Computed values

Formula	Space group	Case	Theory	Remark	Result	measured
SrCd2Ag3	P6/mmm	-	GGA-PBEsol	-	out-of-plane (c-axis) ρλ product 8.977 10⁻¹⁶ Ω m²	-
CaNiAgSi2	I-4m2	lattice parameters set to CaNiCuSi2 values	HSE12s	-	calculated band gap 0.00 eV	-
Cs2TiBr5I	I4mm	-	r²SCAN	-	calculated band gap 1.40 eV	-
Ti4Fe	I4/m	+1.6% (001) biaxial strain	BEEF-vdW	-	volume per atom 15.7 Å³/atom	-
BaMg2Cu2	Fmmm	-	MS0	-	volume per atom 23.4 Å³/atom	-
NiCoO2	R-3m	lattice parameters set to PtCoO2 values	r²SCAN	without LO-TO splitting	highest optical phonon frequency at Γ 619 1/cm	-
TaV2C2	Immm	-	r²SCAN	-	density 8.968 g cm⁻³; nearest-neighbor distance averaged over all atoms 2.047 Å; cell length a 3.012 Å; unit-cell edge length b 4.020 Å; lattice parameter c 9.385 Å; mean distance between the tantalum site and the 4 closest atoms 2.177 Å	-
YGaAl3N5	Imm2	+1% (100) biaxial strain	PBE0	-	calculated band gap 3.87 eV	-
Ga3AlAs2Sb2	R3m	-1% [1-100] uniaxial strain	MACE-MPA-0 (machine-learned potential)	-	frequency of the lowest Γ-point optical mode (negative values denote imaginary frequencies) 40.35 1/cm	-
InAlWO6	P-31c	(0001)-plane biaxial strain: +3%, cell clamped out of plane	r2SCAN+D3(BJ)-ATM	without LO-TO splitting	highest optical phonon frequency at Γ 787 1/cm	-
MgZn3O4	P-4m2	-	vdW-DF2	-	E_f -2.06 eV/atom	-
BiSbS2F2	Pmn21	-	rVV10	doubtful: the cell and its end members may not have kept one structure	enthalpy of mixing ΔH_mix from the Pnma end members BiSF and SbSF 3.084 meV/atom	-
Sr2TaO4	I4/mmm	external pressure of 2 GPa	HSE	without LO-TO splitting	highest optical phonon frequency at Γ 646 1/cm	-
AlBAs2	R3m	-3% [1-100] uniaxial strain	GGA-PBEsol	doubtful: the smearing may have much effect on the result; without LO-TO splitting	highest optical phonon frequency at Γ 631 1/cm	-
RbYS2	P63/mmc	+1.5% (10-10) biaxial strain	r²SCAN	-	E_strained − E_unstrained 3.516 meV/atom; avg. in-plane stress (+ = tension) 1.343 GPa	-
TaNbWMo	P4mm	-	HSE	-	volume per atom 16.6 Å³/atom	-
Ba3V2O8	R-3m	-1.5% biaxial strain in the (0001) plane	r²SCAN	-	volume per atom 15.6 Å³/atom	unstrained Ba3V2O8 (R-3m): volume = 15.88 Å³/atom (diffraction)
SrLaAgIn	F-43m	-	PET-OMAD-S (machine-learned potential)	-	Hill-averaged shear modulus GH 15.29 GPa; E_VRH 40.90 GPa; elastic stiffness coefficient c11 51.89 GPa; elastic stiffness coefficient c12 37.03 GPa; elastic stiffness coefficient c44 24.67 GPa; Poisson's ratio (Hill) 0.338	-
β-magnesium pyrovanadate	-	-1% (010) biaxial strain	DD-r2SCANH	-	calculated direct band gap 5.487 eV	-
B2 CoGa	Pm-3m	-	r²SCAN	-	bulk resistivity at room temperature 6.5 micro-ohm cm	-
cubic zinc dioxide	-	-	r²SCAN	-	volume per atom 9.6 Å³/atom	-
Cd3Zn4Se7	R3m	-	mBEEF	doubtful: it includes the strain energy of another functional's geometry	E_f -0.69 eV/atom	-
Cd2Zn3S3Se2	Imm2	+1% (010) biaxial strain	r²SCAN	-	frequency of the lowest Γ-point optical mode (negative values denote imaginary frequencies) 42.90 1/cm; average ε∞ 5.906; directionally averaged long-wavelength refractive index 2.430	-
TiWC2	R3m	-	SevenNet-0 (machine-learned potential)	-	volume per atom 10.5 Å³/atom	-
Ti2Si	P-62m	-	LDA	-	E_f -0.73 eV/atom	-
HfTiCu	I4mm	+3% uniaxial strain along [100]	r²SCAN	-	calculated band gap 0.00 eV	-
InCrO2	R-3m	-	r²SCAN	-	magnetic moment per atom 0.75 μ_B/atom	-
ordered Cd0.25Zn0.75O	Pmm2	-	PET-OMat-S+D3(BJ) (machine-learned potential)	without LO-TO splitting	highest optical phonon frequency at Γ 520 1/cm	-
TiNbTa4	F-43m	-	HSE	-	electronic DOS in a window of about ±0.2 eV centered on the Fermi energy 1.439 states/eV per atom	-
K2Al2P2S	C2/m	-	r²SCAN	-	mh* (harmonic average over directions) 0.569 m0	-
Cs2MoOBr5	I4mm	+3% (001) biaxial strain	r²SCAN	-	magnetic moment per atom 0.11 μ_B/atom	-
CsKS	P42/mmc	-	GAM	-	B0 15 GPa	-